Simulation summary

According to SOGGA, Sc₂SbS (R3̄m, no. 166) has a V/N of 20.3 Å^3/atom.
At the r2SCAN+D3(BJ) level, Sc₂S₃ (R3̄, no. 148) (at 1 GPa) shows a V/N of 21.1 Å^3/atom.
At the PBEsol level, GeSi13 (R3m) shows a V/N of 20.2 Å^3/atom.
According to BEEF-vdW, ordered Cd₀.₅Hg₀.₅Se₀.₅Te₀.₅ (Pm, no. 6) has a V/N of 34.5 Å^3/atom.
According to LDA, WZrSi (P6̄2m, no. 189) has a V/N of 16.2 Å^3/atom.
According to PBEsol, GaTlRb₂Se₆ (Cm, no. 8) has a V/N of 30.0 Å^3/atom.
According to r2SCAN+D3(BJ), 1T-HfSe₂ (-3.6% biaxial strain in the (0001) plane) has a V/N of 23.8 Å^3/atom.
At the PBEsol level, ZnRuGa (Pmmm) shows a V/N of 16.5 Å^3/atom.
At the r2SCAN level, W2AlC (P63/mmc) shows a V/N of 13.2 Å^3/atom.
Experimentally, PdRb2H4 (P42/mnm) has a volume of 20.60 Å³/atom (diffraction). According to MACE-MPA-0 (machine-learned potential), PdRb₂H₄ (P4₂/mnm, no. 136) has a V/N of 21.3 Å^3/atom.
At the r2SCAN+SOC level, NbTi₂ (Cmcm, no. 63) shows a V/N of 17.6 Å^3/atom.
According to PBEsol, Al₄GaBN₆ (Cm, no. 8) has a V/N of 9.8 Å^3/atom.
At the BLYP level, Cd₂OS (P3m1, no. 156) (at 1 GPa) shows a V/N of 22.0 Å^3/atom.
According to r2SCAN, ordered ZnSe₀.₄Te₀.₆ (I4̄m2, no. 119) has a V/N of 26.1 Å^3/atom.
According to LDA, Ga₂ScYN₄ (C2/m, no. 12) has a V/N of 11.0 Å^3/atom.
At the CHGNet 0.3.0 (machine-learned potential) level, ordered GaSb₀.₇₅P₀.₂₅ (P4̄3m, no. 215) (-3% uniaxial strain along [111]) shows a V/N of 26.8 Å^3/atom.